With DFT-LDA, we obtain for In2TeS (space group Amm2) an E_form of -0.35 eV atom⁻¹.
With GGA-PBE, we obtain for Na2AgCuO4 (space group Amm2) (+1.5% biaxial strain in the (100) plane, other dimensions held) a strain energy of 1.433 meV/atom and an average in-plane stress (tensile positive) of 1.282 GPa.
Calculations on Mn2Sb2O5 (space group P-3m1) with rev-vdW-DF2 yield a volume of 13.7 Å³/atom.
With PBE+D3(BJ), we obtain for CsTlCl3 (cesium thallium trichloride) (space group Pm-3m) an electronic density of states near the Fermi level (within about 0.2 eV) of 0.207 states/eV per atom.
With GGA-PBE, we obtain for InAl2N3 (space group Immm) a computed VBM–CBM gap of 2.37 eV.
Calculations on NbHf2GaO8 (space group I-4) with GGA-PBEsol yield a CBM effective mass of 1.50 m0.
Calculations on CdHgSTe (space group Pmm2) (+1% biaxial strain in the (001) plane) with GGA-PBE yield a lattice parameter along the a axis of 4.510 Å, a lattice parameter b of 4.520 Å, a unit cell dimension c of 12.31 Å, a mass per unit volume of 6.255 g/cc, a mean nearest-neighbour distance of 2.707 Å and a shortest S nearest-neighbour distance of 2.608 Å.
With DFT-LDA, we obtain for NbTaC (space group P2/m) an electronic density of states near the Fermi level (within about 0.2 eV) of 0.344 states/eV per atom.
Calculations on TiTaC2 (space group Pmmn) (+0.8% uniaxial strain along [100]) with MACE-MPA-0 (machine-learned potential) (remark: without LO-TO splitting) yield a highest phonon wavenumber at q = 0 (without LO–TO splitting) of 673 cm-1.
With PET-OMAD-S (machine-learned potential), we obtain for TaHf4C5 (space group R-3m) (ε_biax = +2% in the (10-10) plane) a strain energy of 14.18 meV/atom and an average in-plane stress (tensile positive) of 9.471 GPa.
With r²SCAN, we obtain for PtNi3Si4 (space group Pm) (uniaxial strain ε = +1.2% along [001]) an electronic density of states near the Fermi level (within about 0.2 eV) of 0.288 states/eV per atom, a strain energy of 0.964 meV/atom and a uniaxial tensile stress (negative in compression) of 1.956 GPa.
With DFT-LDA, we obtain for BiCoO3 (bismuth cobaltite) (space group R3c) (ε_biax = +2% in the (0001) plane) a volume of 10.9 Å³/atom.
Calculations on Li4NH (lithium nitride hydride) (space group I4_1/a) (ε_biax = +2% in the (100) plane) with PBE0@PBE yield a computed lowest direct bandgap of 3.995 eV.
With vdW-DF-cx, we obtain for cubic perovskite NbSrO3 (remark: doubtful) an electronic density of states near the Fermi level (within about 0.2 eV) of 0.234 states/eV per atom.
With GGA-PBEsol, we obtain for TiGeO4 (space group Cmmm) (in the HfGeO4 lattice) a minimum optical phonon frequency ω_min at the Γ point (imaginary modes negative) of -147.1 cm-1.
With revTPSS, we obtain for Pt2CoFe2 (space group I4mm) a magnetic moment of 1.60 μB/atom.
Calculations on CuScS2 (space group P3m1) (-2.4% axial strain along [0001] at fixed cross-section) with GGA-PBEsol yield a minimum optical phonon frequency ω_min at the Γ point (imaginary modes negative) of 114.3 cm-1, a mean electronic dielectric constant ε∞ of 11.13 and a n_avg (long-wavelength limit, mean over directions) of 3.336.
Calculations on Mo3Hf3C2N4 (space group P3m1) (ε_biax = -0.75% in the (11-20) plane) with revPBE yield an electronic density of states near the Fermi level (within about 0.4 eV) of 0.398 states/eV per atom.
Calculations on Ga3InO6 (space group R3) with GGA-PBEsol (remark: doubtful) yield a hole effective mass (harmonic mean over directions) of 1.524 m0.
In experiments on unstrained SiC (R3m), the volume is 10.33 Å³/atom (diffraction). Calculations on B1 silicon carbide (ε_biax = +1% in the (001) plane) with GFN1-xTB (tight binding) yield a volume of 9.4 Å³/atom.
With GGA-PBEsol, we obtain for La2RuAlO6 (space group P4/mmm) an electronic density of states near the Fermi level (within about 0.2 eV) of 0.279 states/eV per atom and a spin polarization around the Fermi energy of 3.26 %.
With GGA-PBEsol, we obtain for a freestanding sheet of As2Se3 (arsenic selenide) an E_form of 0.03 eV atom⁻¹.
With GGA-PBEsol, we obtain for Co3Au2Ag3Sn4 (space group P2/m) an electronic density of states near the Fermi level (within about 0.4 eV) of 0.666 states/eV per atom, a spin polarization around the Fermi energy of -31.73 % and a highest spin magnetic moment among all atomic sites of 0.902 μB.
Calculations on zincblende gallium antimonide with r2SCAN+rVV10 yield a volume of 28.5 Å³/atom.